| compound | symmetry | system | functional | volume [Å³/atom] | observed |
|---|---|---|---|---|---|
| SrAuO2 | C2/m | -1.5% uniaxial strain along [010] | WC | 15.4 | - |
| tetragonal Ba2Mg4GaSn3 | No. 115 | +0.5% [001] uniaxial strain | r2SCAN | 28.4 | - |
| rock-salt yttrium nitride | - | (111) plane strained biaxially by -1.5% | WC | 14.0 | unstrained YN (Fm-3m): volume 14.65 Å³/atom (diffraction) |
| In3AlGaPAs4 | C2 | - | PET-MAD-S 1.6 (machine-learned potential) | 25.6 | - |
| tetragonal Ta2Ni | No. 139 | - | vdW-DF-C09 | 15.2 | Ta2Ni (I4/mcm): volume 15.55 Å³/atom (diffraction) |
| rhombohedral MgAlInGeO6 | No. 146 | - | HSE06 | 10.1 | - |
| cubic Fe13Ge3 | No. 221 | +0.75% [110] uniaxial strain | CHGNet 0.3.0 (machine-learned potential) | 11.7 | - |
| tetragonal KFeP | No. 129 | P = 1.5 GPa | OFR2 | 22.2 | - |
| tetragonal ordered Ba0.5Sr0.5Cl2 | No. 123 | (110) plane strained biaxially by +2.4% | PET-OMat-S (machine-learned potential) | 32.6 | - |
| trigonal MgMnBr6 | No. 149 | - | AM05 | 24.9 | - |
| hexagonal diamond silicon | - | (11-20) plane strained biaxially by -1.2% | SCC-DFTB (tight binding) | 20.0 | unstrained Si (Fd-3m): volume 20.02 Å³/atom (298 K, diffraction) |
| rhombohedral zinc diphosphide | No. 160 | (11-20) plane strained biaxially by -1% | PET-OMAD-S (machine-learned potential) | 15.5 | unstrained ZnP2 (P41212): volume 19.99 Å³/atom (diffraction) |